Simulation summary

Q: What does r²SCAN give for beta-titanium?
A: The volume is 17.9 Å³ per atom.
In experiments on it, the volume is 17.68 Å³/atom (298 K, diffraction).

Task: estimate the GGA-PBEsol result for SrFe2TiO6 [R32] (remark: not the ground state).
Answer: volume 10.4 Å³ per atom

Q: What does GGA-PBE give for PtNi3AuZn3 [P-4m2]?
A: The volume is 13.4 Å³ per atom.

Q: What does optB86b-vdW give for monoclinic HfTa3Si2Ge2 [No. 6]?
A: The volume is 16.4 Å³ per atom.

Task: estimate the EAM (force field) result for FeCo2Ni4Au [Pmm2] (-1% biaxial strain in the (100) plane).
Answer: volume 11.7 Å³ per atom

Q: What does GGA-PBEsol give for Ga4As3Sb [Cm] (+1.5% biaxial strain in the (001) plane)?
A: The volume is 24.5 Å³ per atom.

Q: What does PW91 give for tetragonal ordered BaZr0.5Ti0.5O3 [No. 123] (at 4 gigapascals)?
A: The volume is 13.8 Å³ per atom.

Q: What does PBE+U give for NaGd3GeS7 [P63]?
A: The volume is 21.5 Å³ per atom.

Q: What does r2SCAN+D3(BJ) give for hexagonal HgSnSeTe [No. 187]?
A: The volume is 36.1 Å³ per atom.

Q: What does PBE+U give for V2Ni2O3F9 [C2]?
A: The volume is 13.8 Å³ per atom.

Q: What does GGA-PBEsol give for monoclinic Mo2Pt4NiSi5 [No. 6] (-1% uniaxial deformation along [001])?
A: The volume is 14.4 Å³ per atom.

Q: What does GGA-PBEsol give for orthorhombic ordered Sn0.75Ge0.25O2 [No. 65] (+2% uniaxial deformation along [010])?
A: The volume is 11.7 Å³ per atom.

Task: estimate the GGA-PBEsol result for trigonal WAl2NbCo8 [No. 156].
Answer: volume 11.6 Å³ per atom

Task: estimate the GGA-PBEsol result for B1 lanthanum monophosphide ((001) in-plane biaxial strain of +1.2%).
Answer: volume 27.3 Å³ per atom
In experiments on unstrained LaP (Fm-3m), the volume is 27.34 Å³/atom (diffraction).

Q: What does PW91 give for hexagonal MgCdAsCl [No. 187]?
A: The volume is 26.5 Å³ per atom.

Task: estimate the GGA-PBE result for monoclinic ordered Ge0.75Si0.25 [No. 12] (+3% uniaxial deformation along [001]).
Answer: volume 23.5 Å³ per atom

Task: estimate the GGA-PBE result for rhombohedral Ru2Cu5Al5 [No. 146] ((0001) in-plane biaxial strain of -2%).
Answer: volume 13.3 Å³ per atom

Q: What does PBE+U give for Ca4ZrCr3O12 [Cmmm]?
A: The volume is 11.9 Å³ per atom.

Task: estimate the LDA result for cubic Au2Bi [No. 227].
Answer: volume 20.6 Å³ per atom
In experiments on it, the volume is 20.87 Å³/atom (diffraction).

Task: estimate the r2SCAN+D3(BJ) result for tetragonal Ca4CI4 [No. 139].
Answer: volume 29.2 Å³ per atom

Q: What does r2SCAN+rVV10 give for diamond-cubic elemental tin (at 1.5 gigapascals)?
A: The volume is 33.8 Å³ per atom.
In the lab, Sn (Fd-3m) at ambient pressure shows a volume of 34.19 Å³/atom (diffraction).

Q: What does PBE+D3 give for cubic LaMg3 [No. 225]?
A: The volume is 25.7 Å³ per atom.
As measured, LaMg3 (Fm-3m) has a volume of 26.16 Å³/atom (diffraction).

Q: What does PET-OMat-S (machine-learned potential) give for AlCu [P-6m2]?
A: The volume is 13.5 Å³ per atom.
As measured, AlCu (C2/m) has a volume of 14.03 Å³/atom (diffraction).

Q: What does GGA-PBEsol give for tetragonal Ti2ZrSnO8 [No. 82] (-2.4% uniaxial deformation along [001])?
A: The volume is 10.5 Å³ per atom.